rev-vdW-DF2 predicts that gamma-GaSe (R3m) (-1.2% biaxial strain in the (0001) plane) has a calculated band-gap energy of 0.93 eV. In experiments on unstrained GaSe (R3m), the band gap is 2.1 eV (Photoluminescence).
LDA gives WAs2O7 (P21/c) (+0.8% biaxial strain in the (010) plane) a calculated band-gap energy of 2.62 eV.
SCAN predicts that monoclinic ScLaF6 (P2/m, no. 10) (at the lattice parameters of LaLuF6) has a calculated band-gap energy of 5.50 eV.
PBE predicts that monoclinic LaKC2O6 (Cm, no. 8) (ε_biax = +3% in the (001) plane, all other strains zero) has a calculated band-gap energy of 3.96 eV.
PBE gives monoclinic ordered Cd0.25Zn0.75O (Cm, no. 8) a calculated band-gap energy of 0.35 eV. Measurements on Cd0.25Zn0.75O (alloy, P63mc) find a band gap of 2.46 eV (film, near-band-edge luminescence).
PBE+D3 gives trigonal BiSbTe2 (P3m1, no. 156) (remark: doubtful: so small a gap may close between the k-points) a calculated band-gap energy of 0.02 eV.
GW (G₀W₀@PBE) predicts that tetragonal K3HI2 (P4/mmm, no. 123) has a calculated band-gap energy of 5.63 eV.
PBEsol predicts that rhombohedral TaAgO3 (R-3c, no. 167) has a calculated band-gap energy of 1.71 eV.